Simulation summary

Formula; Symmetry; Case; experiment; Method; Remark; Calculated min. direct gap [eV]
half-Heusler HfCoBi; -; -; -; r²SCANh; -; 2.285
CuAlAs₂P₂; C2; biaxially strained by -1.5% in the (001) plane, cell otherwise fixed; -; PBEsol; -; 1.113
β-MoSi₂; P6₂22; -; -; HSE06; -; 1.142
wurtzite GaAs; P6₃mc; -; GaAs (zincblende, F-43m): band gap 1.4 eV; r2SCAN; -; 0.965
InGaSe₂; -; two-dimensional (2D) nanosheet; -; WC; -; 1.648
In2GaAlP4; Cm; -; -; GW (G0W0 from PBEsol); -; 1.934
Li4AgF5; C2/m; -0.75% biaxial strain in the (001) plane; -; PBEsol; -; 2.780
4H-SiC; P63mc; +1.5% biaxial strain in the (0001) plane; unstrained SiC (cubic, F-43m): smallest direct gap 6.0 eV (300 K); TASK; -; 4.228
In₂GeSiO₇; Cm; -; -; HSE06@PBE; -; 4.341
Ga₃PAs₂; P3m1; -; -; WC+SOC; -; 0.671
SrLaGaO₄; I4mm; (110) plane strained biaxially by +1%; -; HSE06@PBE; -; 5.403
PbBrI; R3m; (0001) plane strained biaxially by +2.4%; -; GLLB-SC; -; 4.161
InAl₅Sb₆; P31m; -; -; PBE; -; 0.793
TiSnS₄; I4̄m2; pressure: 1.5 GPa; -; PBE; -; 0.488
Ge₂Bi₂Se₂Te₃; Cm; -; -; PBEsol; -; 0.267
B1 SrTe; -; uniaxially strained by +2% along [111], zero transverse strain; unstrained SrTe (Fm-3m): smallest direct gap 3.6 eV (optical spectroscopy); PBE0@PBE; -; 4.024
ZrOS; F4̄3m; -; -; PBE0@PBE; -; 3.702
In₆GaAlN₈; P3m1; -; -; PBE; -; 0.382
Al₄PN₃; P4̄3m; -; -; B3LYP; doubtful: the step to a band edge, which was taken from another method's bands, may not hold here; 1.312
Sc2InN3; P4/mmm; +3% uniaxial strain along [001]; -; HSEsol; doubtful: the step to a band edge, which was taken from another method's bands, may not hold here; 1.303
K₂ZnZrO₄; F4̄3m; pressure: 3 GPa; -; PBE0@PBE; -; 4.426
Al₂SeS; P6̄m2; -; -; PBE+D3; -; 2.250
tetragonal perovskite BaTiO₃; -; (001) plane strained biaxially by -0.75%; unstrained BaTiO3 (tetragonal, P4mm): smallest direct gap 3.05 eV (single crystal, 298 K, from k^2 extrapolation, optical absorption edge); HSE06; -; 3.767
HfSiO₄; C2; pressure: 4 GPa; -; vdW-DF-cx; -; 5.256
Cd₅ZnS₃Se₃; P3m1; biaxially strained by +1% in the (0001) plane, cell otherwise fixed; -; PBE+D4; -; 0.627
Ba2ZnBi2; Ibam; +3% biaxial strain in the (010) plane, other dimensions held; -; HSE06@PBE; doubtful: the step to a band edge, which was taken from another method's bands, may not hold here; 0.761
Ba₂LaNbO₆; C2/m; (100) plane strained biaxially by -3%; -; PW91; -; 3.266
AlBN2; R3m; at 10 GPa; -; HSE06@PBE; -; 5.381
berlinite (AlPO₄); -; -; -; PBEsol; -; 5.737
Cd₂SnGeO₆; R3; -; -; HSE06@PBE; -; 2.079
beta-Si3N4; P63/m; started as P63; Si3N4 (Fd-3m): band gap 4.85 eV (powder, soft X-ray emission and absorption); PBEsol+D3; -; 4.249
NaCa₂V₃O₁₀; P4/mmm; fixed NaCa₂Nb₃O₁₀ cell; -; r2SCAN; -; 0.961